Calculated properties

Task: estimate the MACE-MPA-0+D3(BJ) (machine-learned potential) result for a two-dimensional crystal of ordered GaTe0.5Se0.5 (No. 8) (number of layers: 2).
Answer: cleavage energy 0.34 J/m2

Q: What does DFT (PBE) give for a (10-10)-cut slab of NTa (t ≈ 8 Å, outermost Ta atoms replaced with Nb)?
A: The density of states within about 0.2 eV of the Fermi level is 0.460 states/eV per atom.

Q: What does HSE06@PBE give for a neutral In-on-Al antisite (site 2 of 2) in In2AlN3 (P3m1) (36-atom cell)?
A: The calculated widest gap near the Fermi level is 1.114 eV and the calculated gap between filled and empty levels is 1.114 eV.

Task: estimate the r2SCAN meta-GGA result for a V_Sb⁰ center (site 4 of 4) in AlB4NSb4 (No. 8) (supercell size: 30 atoms).
Answer: mean outward shift of the defect site's first shell of neighbours 0.072 Å and largest shift of a host atom 0.634 Å

Q: What does SevenNet-l3i5 (machine-learned potential) give for a Ti_i⁰ center in ordered Zr0.75Ti0.25O2 (No. 121) (pure-element reservoirs, 24-atom supercell)?
A: The formation energy is 1.27 eV.

Q: What does PET-OMAD-S (machine-learned potential) give for the (10-11) surface of SrAl2Si2 (P-3m1) (9.8 Å film)?
A: The surface energy is 1.02 J/m2.

Q: What does DFT (PBE) give for the (11-20) surface of WC-type MoN (P-6m2) (5.7 Å film)?
A: The mean distance to the nearest neighbour is 2.091 Å, the distance between the film's outermost nuclei is 4.159 Å and the shortest distance between two atoms is 2.060 Å.

Q: What does PET-MAD-S 1.6 (machine-learned potential) give for a C_N center (site 3 of 4) in Hf8N5 (No. 115) (1 in every 10 substituted)?
A: The substitution energy is 1.53 eV.

Task: estimate the HSE06@PBE result for the (11-20) surface of AlBN2 (P3m1) (7.1 Å film).
Answer: electron affinity 2.15 eV

Task: estimate the r2SCAN meta-GGA result for AlMgO4Sc (No. 160).
Answer: volume 10.7 Å³/atom

Task: estimate the DFT (PBEsol) result for a Pd_Pt⁰ center (site 2 of 2) in NiPd2PtSi4 (No. 6) (supercell size: 32 atoms).
Answer: mean outward shift of the defect site's first shell of neighbours -0.005 Å and largest shift of a host atom 0.024 Å

Task: estimate the PBE+D3(BJ) result for alpha-SnO (P4/nmm).
Answer: volume 17.5 Å³/atom
When it is measured, the volume is 17.48 Å³/atom (diffraction).

Q: What does r2SCAN meta-GGA give for a WC-type NNb(11-20) slab (film 10.3 angstroms in thickness)?
A: The calculated band gap is 0.00 eV.
Measurements on bulk NNb (δ, cubic, Fm-3m) find a band gap of 0 eV (a metal, no gap).

Task: estimate the SevenNet-0 (machine-learned potential) result for CoMoSi (No. 216).
Answer: longitudinal speed of sound in a polycrystal 5.483 km/s, transverse speed of sound in a polycrystal 1.851 km/s and elastic Debye temperature 259.6 K

Q: What does DFT-LDA give for a V_Ag⁰ center in NaCl-type AgCl (supercell of 32 atoms, under silver-rich conditions)?
A: The formation energy is 0.06 eV.

Q: What does DFT (PBEsol) give for a Si_Ge⁰ center (next to 6 Co and 3 Ti) in Co3Ge2SiTi3 (No. 143) (pure-element reservoirs, 27-atom supercell)?
A: The formation energy is -0.68 eV.

Task: estimate the r2SCAN+rVV10 result for a Pb_Al center in AlB4GaN6 (No. 8) (1 in every 6 substituted).
Answer: net spin moment of the cell 1 μB and largest spin moment on one atom 0.217 μB

Task: estimate the DFT (PBEsol) result for Al2InGa3As6 (Cm).
Answer: volume 23.6 Å³/atom

Q: What does r2SCAN meta-GGA give for the (0001) surface of SnO2 (P3121) (8.3 Å film) (remark: doubtful: it includes the strain energy of another functional's geometry)?
A: The surface energy is 0.62 J/m2.

Task: estimate the r2SCAN+rVV10 result for a Pb_Na center in MnNaO2 (No. 13) (1 in every 8 substituted) (remark: doubtful: the moment doesn't fit the electron count, so bands are partly filled on this k-mesh).
Answer: net spin moment of the cell 0.556 μB and largest spin moment on one atom 3.961 μB

Task: estimate the DFT (PBEsol) result for an Al3NbPt2(110) slab (No. 26) (film 7.4 angstroms in thickness).
Answer: density of states within about 0.2 eV of the Fermi level 0.528 states/eV per atom

Q: What does PBE0@PBE give for cubic RuTe2 (remark: doubtful: the step to a band edge, which was taken from another method's bands, may not hold here)?
A: The calculated smallest direct gap is 1.497 eV.

Task: estimate the DFT (PBEsol) result for a Lu_Y center in B2Ru3Y (No. 191) (doped with 25% lutetium).
Answer: density of states within about 0.4 eV of the Fermi level 0.657 states/eV per atom

Q: What does DFT (PBE) give for Ag6AlSn (No. 25)?
A: The lattice constant a is 4.732 Å, the lattice constant b is 6.030 Å and the lattice constant c is 5.134 Å.